Calculations on rhombohedral ordered Cs₀.₅Na₀.₅AcO₂ (R3m) with r²SCAN yield a magnetization M of 0.0 μB per atom.
With r2SCAN+rVV10, we obtain for rhombohedral BaSn₂I₆ (R3̄m) an electron effective mass m* of 0.44 mₑ.
With HSE06, we obtain for rhombohedral LiGa₂SbO₆ (R3) a theoretical band-gap energy of 4.3 eV.
Calculations on rhombohedral Li₆CaCd₂O₆ (R3̄) with HSE06 yield a theoretical band-gap energy of 4.2 eV.
With HSE06, we obtain for chalcopyrite magnesium germanium arsenide a cell volume per atom of 25 Å^3/atom.
Calculations on orthorhombic TbAgPo₂ (P2₁2₁2₁) (temperature: 300) with Boltzmann equation in r2SCAN yield an average frequency-normalised phonon linewidth at 300 K (Boltzmann transport, r2SCAN) of 8.4 %.
Calculations on tetragonal ScIr₂Si₂ (I4/mmm) with anisotropic Eliashberg theory in PBEsol yield a superconducting critical temperature Tc (anisotropic Migdal–Eliashberg) of 0.2 K.
With a calculation of effective masses (r2SCAN on HSE06's structure, without spin-orbit coupling), we obtain for monoclinic Na₃YIn₂O₆ (C2/m) a lowest hole effective mass in any crystal direction of 2.82 mₑ, a maximum eigenvalue of the hole effective-mass tensor of 25.73 mₑ, an energy separation to the next band at the valence band maximum of 0.18 eV, a minimum energy separation to the next conduction band for states near the CBM of 3.57 eV and a minimum VB1–VB2 splitting over states near the VBM of 0.00 eV.
With r2SCAN+rVV10, we obtain for tetragonal Cs₂BiF₅ (P4/mmm) a magnetization M of 0.0 μB per atom.
With HSE06, we obtain for cubic In₅Cr₃O₁₂ (I2₁3) an E_form of -1.8 eV per atom.
In the lab, NiTe (P63/mmc) shows a formation enthalpy of -38 kJ/mol (298 K). Calculations on tetragonal nickel(II) telluride (NiTe) (P4/nmm) with r2SCAN+rVV10 yield an E_form of -0.2 eV per atom.
In the lab, CaWO4 (I41/a) shows a volume of 13.03 Å³/atom (diffraction). With r2SCAN+rVV10, we obtain for monoclinic calcium tungstate (CaWO₄) (P2/c) a cell volume per atom of 12 Å^3/atom.
Calculations on AcGaO3 (Pm-3m) with r²SCAN yield a magnetization M of 0.0 μB per atom.
With r2SCAN+D4, averaged at 300 K, we obtain for α-platinum dioxide (P3̄m1) a mean hole effective mass mh* of 2.66 mₑ.
With HSE06, we obtain for orthorhombic xenon dichloride (XeCl₂) (Ibam) a theoretical band-gap energy of 4.0 eV.
With r2SCAN with independent particles and HSE06's gap, at long wavelengths, we obtain for monoclinic AgTiO(AsO₄) (P2₁/c) a long-wavelength birefringence in the independent-particle approximation of 0.170 and a long-wavelength refractive index (IPA) of 2.03.
With r2SCAN+rVV10, we obtain for monoclinic BaPd₂Bi₂ (P2₁/m) an E_form of -0.7 eV per atom.
With r2SCAN+rVV10, we obtain for tetragonal KCa₄As₃ (P4/mmm) a cell volume per atom of 34 Å^3/atom.
Calculations on CaIrSi2 (Cmcm) with r²SCAN yield an Allen-Dynes logarithmic average frequency ωln calculated with the r2SCAN functional of 12.7 meV, a defect-free London length λL with the r2SCAN functional of 48 nm, a ξ_clean (r²SCAN) of 168 nm, a r2SCAN superconducting gap anisotropy on the Fermi surface of 69 % and a λ⟨ω²⟩ (r2SCAN) of 321 meV².
Calculations on monoclinic Bi₂InS₄I (C2/m) with r2SCAN+rVV10 yield a cell volume per atom of 26 Å^3/atom.
Calculations on orthorhombic LiSrSn₂ (Cmcm) with r²SCAN yield an E_form of -0.6 eV per atom.
In experiments on InBO3 (R-3c), the band gap is 5.3 eV (calcite type, powder). Calculations on calcite-type InBO3 (R-3c) with B3LYP yield a theoretical band-gap energy of 4.7 eV.
With HSE06, we obtain for orthorhombic ScSeI (Pmmn) a theoretical band-gap energy of 2.3 eV.
Calculations on orthorhombic PaBC (Cmcm) with PBEsol yield a relative temperature coefficient of the electron-phonon resistivity, d(ln ρ)/dT, at 300 K of 0.49 % per K.
With r²SCAN, we obtain for trigonal Be₄B₂C (P3̄m1) a crystal density of 2.40 g/cm3, an energy relative to the most stable decomposition products of 163 meV per atom, a cohesive energy of 5.03 eV per atom and an electronic density of states at the Fermi level N(EF) of 0.04 per eV per atom.
Calculations on triclinic Li₃Ge₄Br₁₁ (P1̄) with r2SCAN+rVV10 yield an E_form of -0.9 eV per atom.
With rev-vdW-DF2, we obtain for tetragonal Ca₂SbI (I4₁/amd) an E_form of -1.3 eV per atom.
Calculations on tetragonal CsPb₂Ta₃O₁₀ (P4/mmm) with HSE06 yield an electronic part of the relative permittivity (εel) of 4.40, a frequency of the lowest-lying optic mode at the zone centre of -66 cm⁻¹ and a highest optical phonon frequency for q → 0 including the nonanalytic term of 959 cm⁻¹.
Calculations on monoclinic ordered SrHf₀.₅Zr₀.₅O₃ (P2₁/c) with HSE06 yield an εs of 32.
With r²SCAN, we obtain for rhombohedral Dy₂NiAs₂ (R3̄m) (remark: 4f moments left out) a magnetization M of 0.0 μB per atom.
Calculations on SrCu2O2 (I41/amd) with DD-r2SCANH with spin-orbit coupling yield a DD-r2SCANH minimum direct gap minus fundamental gap of 0.00 eV.
In experiments on Ga2Se3 (phase not stated), the band gap is 2.0 eV. Calculations on rhombohedral gallium(III) selenide (Ga₂Se₃) (R3m) with DD-r2SCANH with spin-orbit coupling yield a theoretical band-gap energy of 1.9 eV.